Computed values

Crystal	Space group	Case	measured	Theory	Remark	Result
intermetallic Mn2Al3Ga3	No. 21	-2.4% biaxial strain in the (001) plane	-	HSE06 hybrid DFT	doubtful	atomic volume 15.6 Å³/atom
copper aluminum selenide	No. 160	-	-	PBEsol+D3(BJ)	-	formation energy per atom -0.45 eV atom⁻¹
C14H14NiO16	No. 2	-	-	r2SCAN+rVV10	-	a-axis lattice constant 5.093 angstrom; lattice parameter b 5.718 angstrom; cell length c 14.29 angstrom; density 2.036 g cm⁻³; mean nearest-neighbor separation 1.156 angstrom
C6HI2N3O6	No. 5	at 1.5 GPa	-	DD-RSH-CAM	-	calculated VBM–CBM gap 3.86 eV
PbN3Cl	No. 11	-	-	MS1	-	median energy of optical transitions 5.571 eV
AlSiSb	No. 156	+3% biaxial strain in the (11-20) plane, other dimensions held	-	DFT (PBEsol)	-	energy difference ΔE with respect to the unstrained lattice 20.32 meV/atom; average in-plane normal stress (+ tensile, − compressive) 3.926 GPa
In3S4 (indium sulfide)	No. 12	-	-	vdW-DF2	doubtful: it includes the strain energy of another functional's geometry	formation energy per atom -0.55 eV atom⁻¹
intermetallic RuNi2Ga	No. 123	on the lattice of FeNi2Ga	-	PBEsol+SOC	doubtful	largest on-site spin moment 0.166 μ_B
ZrGeSi2O8	No. 143	-	-	r2SCAN meta-GGA	-	formation energy per atom -2.79 eV atom⁻¹
Rb2SrSn2S4 (rubidium strontium tin sulfide)	No. 12	+2% biaxial strain in the (001) plane	-	r2SCAN meta-GGA	-	energy difference ΔE with respect to the unstrained lattice 3.500 meV/atom; average in-plane normal stress (+ tensile, − compressive) 0.915 GPa
Sn4SeS3Te4	Cm	-	-	r2SCAN+D3(BJ)	-	atomic volume 28.4 Å³/atom
Ta4Mo3W	P4/mmm	-	-	DFT-LDA	-	near-Fermi-level density of states (DOS, window half-width ≈ 0.2 eV) 0.656 states/eV per atom
intermetallic Nb5Ni2	No. 139	-	-	r2SCAN+rVV10	-	near-Fermi-level density of states (DOS, window half-width ≈ 0.2 eV) 0.975 states/eV per atom
Fe4As5O13	No. 2	-	a = 8.924 Å (crystal structure refinement, on the paper's own axes), density = 4.3 g/cm³ (schneiderhöhnite)	r2SCAN meta-GGA	not the ground state	a-axis lattice constant 9.009 angstrom; lattice parameter b 9.090 angstrom; cell length c 9.148 angstrom; density 4.507 g cm⁻³; mean nearest-neighbor separation 1.814 angstrom
intermetallic CoPtCu6	No. 187	-	-	PET-OMat-S (machine-learned potential)	-	atomic volume 12.3 Å³/atom
V4NiGaC2	P-6m2	-	-	mBEEF	-	near-Fermi-level density of states (DOS, window half-width ≈ 0.2 eV) 0.540 states/eV per atom